Computed values

| Compound | Symmetry | System | Functional | Remark | Mean atomic volume [Å3/atom] | expt. |
|---|---|---|---|---|---|---|
| ZrSnS$_2$TeSe | Pc, monoclinic | superlattice period 2 + 2 | SevenNet-l3i5 (machine-learned potential) | - | 28 | - |
| Ti$_8$CoIr | P4/m, tetragonal | superlattice period 1 + 1 | r2SCAN meta-GGA | - | 16 | - |
| Mn$_2$CoNiSi$_2$ | Pmc2$_1$, orthorhombic | superlattice period 1 + 1 | r2SCAN meta-GGA | - | 12 | - |
| MgPbP$_2$ | I$\bar{4}$2d, tetragonal | - | rSCAN | - | 26 | - |
| TaMoVCrC$_2$ | Pm, monoclinic | superlattice period 1 + 1 | PET-OMat-S (machine-learned potential) | - | 12 | - |
| CdI2-type GeS$_2$ | - | - | PET-OMAD-S+D3(BJ) (machine-learned potential) | doubtful: it relaxed to a cell whose proportions differ from the given one's by over 8% | 18 | GeS2 (I-42d): volume 22.88 Å³/atom (diffraction) |
| Co8FeAg | P2/c | 2 + 2 superlattice | r2SCAN meta-GGA | - | 12 | - |
| ZrScCu$_2$Si$_2$ | P2$_1$/m, monoclinic | superlattice period 1 + 1 | PET-OMat-S (machine-learned potential) | - | 16 | - |
| Pd$_4$Ag$_2$AlGa | Pmmm, orthorhombic | superlattice period 2 + 2 | GGA-PBEsol | - | 15 | - |
| ordered Cd$_{0.5}$Hg$_{0.5}$Te | P3m1, trigonal | superlattice period 1 + 1 | SCAN | - | 34 | - |
| CoNiPt2 | Pmmm | 1 + 1 superlattice | EAM (force field) | - | 13 | - |
| TaNbZn4Tl2 | P4/mmm | 1 + 1 superlattice | vdW-DF-cx | - | 17 | - |
| SnCdTe$_2$ | P6$_3$mc, hexagonal | - | rev-vdW-DF2 | - | 37 | - |
| TaNb$_2$WGa$_2$ | P4mm, tetragonal | superlattice period 1 + 1 | PET-OMat-S (machine-learned potential) | - | 17 | - |
| Co$_2$Ag | I4/mmm, tetragonal | - | SevenNet-0 (machine-learned potential) | doubtful: it relaxed to a cell whose proportions differ from the given one's by over 8% | 13 | - |
| Nb$_3$TaTiMo$_2$ | R3m, rhombohedral | superlattice period 1 + 1 | PET-OMat-S (machine-learned potential) | - | 17 | - |